Within GGA-PBE, HgS2Zn (No. 156) is found to have a crystal density of 5.852 g/cc, a nearest-neighbor distance averaged over all atoms of 2.419 Å, an a-axis length of 4.022 Å, a c lattice constant of 6.686 Å and an average distance from the S site to its 4 nearest neighbors of 2.483 Å.

La2O6RuTi (No. 123) was studied in GGA-PBE, where its crystal density equals 6.950 g/cc, its nearest-neighbor distance averaged over all atoms equals 2.115 Å, its a-axis length equals 3.997 Å, its c lattice constant equals 7.816 Å and its average distance from the Ru site to its 6 nearest neighbors equals 2.001 Å.

Re3S3Se5W (No. 6) was studied in PBE+D3(BJ), where its crystal density equals 9.095 g/cc, its nearest-neighbor distance averaged over all atoms equals 2.452 Å, its a-axis length equals 5.696 Å, its unit cell dimension b equals 3.154 Å, its c lattice constant equals 12.54 Å and its ∠(a, c) of the conventional cell equals 90.15 degrees.

Within r²SCAN, Bi2Ti2O7 (Fd-3m) is found to have a crystal density of 7.529 g/cc, a nearest-neighbor distance averaged over all atoms of 2.050 Å, an a-axis length of 10.34 Å and an average distance from the Bi site to its 8 nearest neighbors of 2.495 Å. As measured, it has a = 10.38 Å (295 K, time-of-flight neutron powder diffraction).

Au2In3Al (Cmmm) was studied in GGA-PBEsol, where its crystal density equals 9.682 g/cc, its nearest-neighbor distance averaged over all atoms equals 2.708 Å, its a-axis length equals 9.152 Å, its unit cell dimension b equals 12.81 Å, its c lattice constant equals 4.477 Å and its average distance from the Au site to its 8 nearest neighbors equals 2.777 Å.

Within GGA-PBEsol, Cu3Pb3TiV (No. 99) is found to have a crystal density of 10.55 g/cc, a nearest-neighbor distance averaged over all atoms of 2.707 Å, an a-axis length of 4.426 Å, a c lattice constant of 7.316 Å and an average distance from the Pb site to its 13 nearest neighbors of 3.089 Å.

Cs2F6Mn (No. 225) was studied in GGA-PBEsol, where its crystal density equals 4.113 g/cc, its nearest-neighbor distance averaged over all atoms equals 2.122 Å, its a-axis length equals 8.888 Å and its average distance from the Cs site to its 12 nearest neighbors equals 3.168 Å. Experiment gives Cs2F6Mn (Fm-3m) a density of 4.068 g/cm³ (K2PtCl6 type, X-ray density) and a = 8.92 Å (powder, Debye-Scherrer X-ray diffraction).

rutile CoF2 was studied in GGA-PBE, where its crystal density equals 4.485 g/cc, its nearest-neighbor distance averaged over all atoms equals 2.027 Å, its a-axis length equals 4.729 Å, its c lattice constant equals 3.209 Å and its average distance from the Co site to its 6 nearest neighbors equals 2.060 Å. As measured, it has a density of 4.46 g/cm³ (298 K) and a = 4.69, c = 3.19 Å (rutile, 300 K, quoted from earlier structural studies).

Within GGA-PBEsol, MnO6SnTi2 (No. 146) is found to have a crystal density of 5.361 g/cc, a nearest-neighbor distance averaged over all atoms of 1.958 Å, an a-axis length of 5.349 Å, a c lattice constant of 13.70 Å and an average distance from the Sn site to its 6 nearest neighbors of 2.438 Å.

Within GGA-PBE, A15 Cr3Ir (remark: doubtful) is found to have a crystal density of 11.54 g/cc, a nearest-neighbor distance averaged over all atoms of 2.391 Å, an a-axis length of 4.644 Å and an average distance from the Cr site to its 14 nearest neighbors of 2.699 Å. Experimentally, Cr3Ir (Pm-3n) has a = 4.681 Å (298 K, powder X-ray diffractometry).

Within GGA-PBE, Br3Cl3CsPtTl (No. 160) is found to have a crystal density of 4.838 g/cc, a nearest-neighbor distance averaged over all atoms of 2.670 Å, an a-axis length of 7.501 Å, a c lattice constant of 18.56 Å and an average distance from the Tl site to its 12 nearest neighbors of 3.782 Å.

TiSi3O8 (P-6m2) (P-6m2 order with 30% unlike pairs) was studied in GGA-PBEsol, where its crystal density equals 1.926 g/cc, its nearest-neighbor distance averaged over all atoms equals 1.635 Å, its a-axis length equals 5.379 Å and its c lattice constant equals 17.91 Å.

Within GGA-PBE, CoCu3 (No. 166) is found to have a crystal density of 8.905 g/cc, a nearest-neighbor distance averaged over all atoms of 2.529 Å, an a-axis length of 2.529 Å, a c lattice constant of 25.21 Å and an average distance from the Co site to its 12 nearest neighbors of 2.538 Å.

KCuO (I4/mmm) was studied in r²SCAN, where its crystal density equals 3.350 g/cc, its nearest-neighbor distance averaged over all atoms equals 2.117 Å, its a-axis length equals 9.257 Å, its c lattice constant equals 5.489 Å and its average distance from the K site to its 4 nearest neighbors equals 2.728 Å. As measured, it has a = 9.35, c = 5.44 Å (diffraction). As measured, KCuO (KAgO type, I-4m2) has a density of 3.27 g/cm³ (directly measured density).

Within GGA-PBEsol, Al2InSb3 (No. 119) is found to have a crystal density of 4.769 g/cc, a nearest-neighbor distance averaged over all atoms of 2.700 Å, an a-axis length of 4.446 Å, a c lattice constant of 18.81 Å and an average distance from the Sb site to its 4 nearest neighbors of 2.721 Å.

Within GGA-PBEsol, GeTi3O8 (P-4m2) is found to have a crystal density of 4.248 g/cc, a nearest-neighbor distance averaged over all atoms of 1.910 Å, an a-axis length of 3.733 Å, a c lattice constant of 9.655 Å and an average distance from the Ge site to its 6 nearest neighbors of 1.904 Å.